When Pt2NiGa in #59 is calculated with r²SCAN, the formation energy is -0.42 eV per atom. We ran HSE on Ag3PO4 (silver phosphate) in #218 and found that its computed least direct gap is 1.91 eV. When Be2GeSiP4 in #121 is calculated with the study of doping limits (r2SCAN, against HSE06's band edges), the p-type doping limit above the valence-band top is -0.04 eV and the n-type doping limit below the conduction-band bottom is -0.66 eV. We ran r2SCAN+rVV10 on an Y2SeS2(103) slab in #71 and found that its surface energy is 0.69 J/m². When Ir2PbSn3Ge2 in #4 is calculated with r²SCAN, the density is 10.51 g/cm³, the energy above competing phases is 109 meV/atom, the cohesive energy is 4.43 eV/atom and the states at Fermi level is 0.36 per eV per atom. We ran r²SCAN on Sc2TiGa in P-3m1 (remark: the magnetic order is undecided) and found that its largest atomic moment is 1.13 μB, its magnetisation is 0.14 T and its size of the spin polarisation at Fermi level is 32 %. When Bi2Cr4O15 in #5 is calculated with r2SCAN+rVV10, the volume is 15.4 Å³ per atom. Experiment gives Bi2Cr4O15 (P-1) a volume of 14.40 Å³/atom (293 K, diffraction). We ran r²SCAN on Sr6Cr2Ge3MoO18 in #164 and found that its net magnetic moment is 0.00 μB per atom.